Simulation summary

Formula & Symmetry & System & Functional & Remark & Volume [Å³ per atom] & lab value \\
\hline
tetragonal ZrAl$_{3}$ & - & - & LDA & - & 16.7 & volume = 17.28 Å³/atom (diffraction) \\
H-phase Ti$_{2}$AlC & - & at 3 gigapascals & PET-OMAD-S (machine-learned potential) & - & 13.3 & - \\
B4 MgO & - & - & SevenNet-l3i5 (machine-learned potential) & - & 12.2 & MgO (Fm-3m): volume = 9.31 Å³/atom (296 K, diffraction) \\
MnFe$_{3}$ & P2/m & - & PBE & - & 11.3 & - \\
Na$_{6}$MnCl$_{8}$ & Fm-3m & +1.5% [110] uniaxial strain & PBEsol & - & 23.2 & unstrained Na6MnCl8 (Fm-3m): volume = 23.59 Å³/atom (diffraction) \\
3R-MoS2 & R3m & - & LDA & - & 16.9 & volume = 17.61 Å³/atom (diffraction) \\
Ga3Al2P5 & Cm & -3% uniaxial strain along [100] & LDA & - & 19.5 & - \\
Zn5S4Te & R3m & - & Stillinger-Weber (force field) & - & 21.8 & - \\
Cu2Ga2Se3Te & R3m & - & PBE+D3(BJ) & - & 22.5 & - \\
HfMnCo & Imma & - & SevenNet-0 (machine-learned potential) & not the ground state & 14.0 & - \\
Zr$_{3}$Ti$_{3}$C$_{2}$N$_{4}$ & Cm & +3% [010] uniaxial strain & PET-MAD-S 1.6 (machine-learned potential) & - & 11.3 & - \\
LuH3O3 & P63 & -1.5% biaxial strain in the (11-20) plane & PBEsol & - & 7.9 & - \\